{"compound": "As4Ga3In4Sb3", "space_group": "No. 160", "system": "ε_biax = +2% in the (0001) plane", "method": "MACE-MPA-0 (machine-learned potential)", "strain energy per atom [meV per atom]": 7.263, "mean in-plane stress σ_∥ (positive = tensile) [GPa]": 1.906}
{"compound": "Hf2S2Se8Sn3", "space_group": "No. 156", "system": "+4.5% biaxial strain parallel to (0001), zero out-of-plane strain", "method": "MVS", "calculated band gap [eV]": 1.33}
{"compound": "Cd2Hg2S3Se3Zn2", "space_group": "No. 1", "system": "P1 ordered phase, 75% dissimilar pairs", "method": "MACE-MPA-0 (machine-learned potential)", "mean atomic volume [A^3/atom]": 26.1}
{"compound": "Sc3Pd2Al4", "space_group": "P-6", "method": "DFT (PBEsol)", "minimum optical phonon frequency ω_min at the Γ point (imaginary modes negative) [cm-1]": 123.4}
{"compound": "TaOsAgO6", "space_group": "P312", "system": "+1% biaxial strain in the (0001) plane", "method": "r2SCAN meta-GGA", "net magnetic moment μ [μ_B/atom]": 0.22}
{"compound": "Sn2InTe4", "space_group": "P2/m", "method": "HSE06 hybrid DFT", "bulk elastic modulus [GPa]": 34}
{"compound": "CrMnV2", "space_group": "No. 225", "method": "rev-vdW-DF2", "formation energy [eV/atom]": -0.21}
{"compound": "In2N8Sc3Y3", "space_group": "No. 10", "method": "DFT (PBEsol)", "mean atomic volume [A^3/atom]": 12.7}
{"compound": "GaAlTe2", "space_group": "I4/mcm", "method": "LAK", "calculated band gap [eV]": 0.88}
{"compound": "Ruddlesden-Popper FeO4Sr2", "system": "+−+− spin arrangement", "method": "HSE06 hybrid DFT", "calculated band gap [eV]": 0.52}
{"compound": "Cl4FNa2Ti", "space_group": "No. 123", "method": "r2SCAN meta-GGA", "formation energy [eV/atom]": -2.25}
{"compound": "Ti2VSn", "space_group": "P42/mmc", "method": "r²SCAN+rVV10", "net magnetic moment μ [μ_B/atom]": 0.00}
{"compound": "AgAl4GdGe2", "space_group": "No. 166", "method": "r2SCAN meta-GGA", "formation energy [eV/atom]": -0.32}
{"compound": "Cl5Cs2OTa", "space_group": "No. 107", "method": "MACE-MPA-0 (machine-learned potential)", "formation energy [eV/atom]": -2.02}
{"compound": "C6H21BN3P", "space_group": "No. 9", "method": "rVV10", "a [Å]": 12.85, "b-axis length [Å]": 10.83, "c-axis lattice parameter [Å]": 7.557, "mass density [g/cm³]": 1.131, "mean nearest-neighbour (NN) spacing [Å]": 1.166, "lattice angle β of the conventional cell [°]": 98.58, "lab value": "a = 12.996, b = 11.174, c = 7.679 Å (single crystal, 158 K, single-crystal X-ray diffraction, on the paper's own axes)"}
{"compound": "Al3Cd2Rh", "space_group": "No. 166", "system": "10 GPa", "method": "DFT (PBEsol)", "bulk elastic modulus [GPa]": 150}
{"compound": "CsKNa2Te2", "space_group": "No. 119", "method": "MACE-MPA-0 (machine-learned potential)", "shear modulus (VRH average) [GPa]": 7.42, "Young's modulus (Voigt–Reuss–Hill average) [GPa]": 19.34, "highest Γ-point phonon frequency of the simulation cell [cm-1]": 178.2, "E − E(P4mm ordering) [meV per atom]": -2.163, "Hill-averaged Poisson ratio": 0.302, "longitudinal wave speed c_L in a polycrystal [km s⁻¹]": 2.764}
{"compound": "In4S7Sn", "space_group": "No. 164", "method": "r²SCAN+rVV10", "formation energy [eV/atom]": -0.73}
{"compound": "Fe3Co4Pt3", "space_group": "P3m1", "method": "DFT (PBEsol)", "calculated band gap [eV]": 0.00}
{"compound": "BrFeO2", "space_group": "No. 12", "method": "optPBE-vdW", "calculated band gap [eV]": 0.00}
{"compound": "STe2Zn3", "space_group": "No. 156", "system": "uniaxial strain ∥ [1-100]: +0.5%", "method": "SevenNet-0+D3(BJ) (machine-learned potential)", "strain energy per atom [meV per atom]": 0.068, "uniaxial stress (tension positive) [GPa]": 0.174}
{"compound": "Au2Ba3OSr", "space_group": "No. 67", "method": "MACE-MPA-0 (machine-learned potential)", "bulk elastic modulus [GPa]": 32}
{"compound": "CaK2Se4Ti", "space_group": "No. 2", "system": "chemically ordered, P2/m", "method": "DFT (PBEsol)", "mean atomic volume [A^3/atom]": 26.0}
{"compound": "B2Ba2CoO6", "space_group": "No. 166", "system": "ε_biax = +3.6% in the (0001) plane", "method": "r²SCAN+SOC", "net magnetic moment μ [μ_B/atom]": 0.27}